{"compound": "TiRh", "space_group": "P4/mmm", "method": "revPBE", "compressional wave velocity v_p [km s⁻¹]": 5.47, "S-wave velocity V_S [km s⁻¹]": 2.42, "Debye characteristic temperature [K]": 327, "lab value": "TiRh (phase not stated): Debye temperature 383 K (calorimetric)"}
{"compound": "Hf2InC MAX phase", "space_group": "P63/mmc", "method": "RPBE", "compressional wave velocity v_p [km s⁻¹]": 4.68, "S-wave velocity V_S [km s⁻¹]": 2.85, "Debye characteristic temperature [K]": 355, "lab value": "Debye temperature 330 K (211 MAX phase, calorimetric)"}
{"compound": "vulcanite CuTe", "space_group": "Pmmn", "method": "PBE+D3", "compressional wave velocity v_p [km s⁻¹]": 3.09, "S-wave velocity V_S [km s⁻¹]": 1.78, "Debye characteristic temperature [K]": 209}
{"compound": "rock-salt VO", "space_group": "Fm-3m", "method": "vdW-DF2", "compressional wave velocity v_p [km s⁻¹]": 6.29, "S-wave velocity V_S [km s⁻¹]": 2.81, "Debye characteristic temperature [K]": 331, "lab value": "Debye temperature 614 K"}
{"compound": "Na2Ti2As2O", "space_group": "I4/mmm", "method": "RPBE", "compressional wave velocity v_p [km s⁻¹]": 5.20, "S-wave velocity V_S [km s⁻¹]": 3.05, "Debye characteristic temperature [K]": 369}
{"compound": "LaNiC2", "space_group": "Amm2", "method": "vdW-DF-cx", "compressional wave velocity v_p [km s⁻¹]": 6.15, "S-wave velocity V_S [km s⁻¹]": 3.50, "Debye characteristic temperature [K]": 482, "lab value": "Debye temperature 445 K (orthorhombic Amm2, calorimetric, low-temperature specific heat)"}
{"compound": "cubic Y2O3", "method": "PBE+D3", "compressional wave velocity v_p [km s⁻¹]": 6.71, "S-wave velocity V_S [km s⁻¹]": 3.53, "Debye characteristic temperature [K]": 477, "lab value": "longitudinal speed of sound 6.876 km/s (polycrystal, 99.99% dense, ultrasonic pulse-echo), transverse speed of sound 3.67 km/s (polycrystal, 99.99% dense, ultrasonic pulse-echo), Debye temperature 465 K (cubic, single crystal)"}
{"compound": "HgCr2Se4", "space_group": "Fd-3m", "method": "vdW-DF2", "compressional wave velocity v_p [km s⁻¹]": 3.72, "S-wave velocity V_S [km s⁻¹]": 1.88, "Debye characteristic temperature [K]": 212, "lab value": "Debye temperature 540 K (spinel, high temperature range)"}
{"compound": "AlB2-type CrB2", "space_group": "P6/mmm", "method": "r²SCAN", "compressional wave velocity v_p [km s⁻¹]": 9.71, "S-wave velocity V_S [km s⁻¹]": 6.16, "Debye characteristic temperature [K]": 1005, "lab value": "Debye temperature 690 K (calorimetric, low temperature, acoustic modes only convention, low-temperature heat capacity)"}
{"compound": "hexagonal VSi2", "method": "SCAN", "compressional wave velocity v_p [km s⁻¹]": 9.18, "S-wave velocity V_S [km s⁻¹]": 5.79, "Debye characteristic temperature [K]": 818, "lab value": "longitudinal speed of sound 8.757 km/s (ultrasonic), transverse speed of sound 5.535 km/s (ultrasonic), Debye temperature 660 K (calorimetric, low-temperature specific heat)"}
{"compound": "tetragonal AgGaS2", "method": "SCAN", "compressional wave velocity v_p [km s⁻¹]": 4.53, "S-wave velocity V_S [km s⁻¹]": 2.07, "Debye characteristic temperature [K]": 247, "lab value": "Debye temperature 255 K (single crystal)"}
{"compound": "β-GaS", "method": "vdW-DF2", "compressional wave velocity v_p [km s⁻¹]": 3.68, "S-wave velocity V_S [km s⁻¹]": 2.03, "Debye characteristic temperature [K]": 201, "lab value": "Debye temperature 215 K (hexagonal)"}
{"compound": "FeTe2O5Br", "space_group": "P21/c", "method": "r²SCAN", "compressional wave velocity v_p [km s⁻¹]": 3.36, "S-wave velocity V_S [km s⁻¹]": 1.86, "Debye characteristic temperature [K]": 229}
{"compound": "B2 PdIn", "method": "vdW-DF-cx", "compressional wave velocity v_p [km s⁻¹]": 4.09, "S-wave velocity V_S [km s⁻¹]": 1.77, "Debye characteristic temperature [K]": 226}
{"compound": "pyrite FeS2", "method": "LDA", "compressional wave velocity v_p [km s⁻¹]": 8.74, "S-wave velocity V_S [km s⁻¹]": 5.48, "Debye characteristic temperature [K]": 773, "lab value": "longitudinal speed of sound 8.1 km/s (pyrite), transverse speed of sound 5.05 km/s (pyrite), Debye temperature 645 K (pyrite, calorimetric)"}
{"compound": "1T-CrTe2", "space_group": "P-3m1", "method": "r2SCAN+rVV10", "compressional wave velocity v_p [km s⁻¹]": 3.04, "S-wave velocity V_S [km s⁻¹]": 1.57, "Debye characteristic temperature [K]": 172}